Simulation summary

WC run on MgZrN2 (R-3m) finished: volume per atom = 11.5 Å³ per atom
PET-MAD-S 1.6 (machine-learned potential) run on HfNiSi4 (Amm2), at 4 GPa finished: volume per atom = 13.6 Å³ per atom
PET-OMAD-S (machine-learned potential) run on Cd4Ca4As3PCl4 (P-6m2), +1% biaxial strain in the (0001) plane finished: volume per atom = 27.9 Å³ per atom
DFT (r2SCAN) run on scandium thiophosphate (I-4) (remark: doubtful: it relaxed to a cell whose proportions differ from the given one's by over 8%) finished: volume per atom = 24.4 Å³ per atom
rev-vdW-DF2 run on stannous oxide (Cmc21) finished: volume per atom = 18.0 Å³ per atom; vs experiment: volume 19.88 Å³/atom (diffraction)
Stillinger-Weber (force field) run on HgZn3S3Se (P3m1), +3% uniaxial strain along [1-100] finished: volume per atom = 22.1 Å³ per atom
PET-OMAD-S (machine-learned potential) run on SnSi3O8 (P3), +1.5% biaxial strain in the (0001) plane finished: volume per atom = 18.1 Å³ per atom
DFT-PBEsol run on GaAlO3 (R3m) finished: volume per atom = 9.6 Å³ per atom
DFT (LDA) run on TaVO5 (P2/m), at 15 GPa finished: volume per atom = 10.8 Å³ per atom; vs experiment: TaVO5 (Pnma) at ambient pressure: volume 16.19 Å³/atom (diffraction)
GFN1-xTB (tight binding) run on SiSn (P63/mmc) (remark: doubtful: it relaxed to a cell whose proportions differ from the given one's by over 8%) finished: volume per atom = 18.6 Å³ per atom
DFT (r2SCAN) run on InGaAsSb (R3m) finished: volume per atom = 28.9 Å³ per atom
PET-OMat-S+D3(BJ) (machine-learned potential) run on ScInSe2Te (R3m) finished: volume per atom = 25.9 Å³ per atom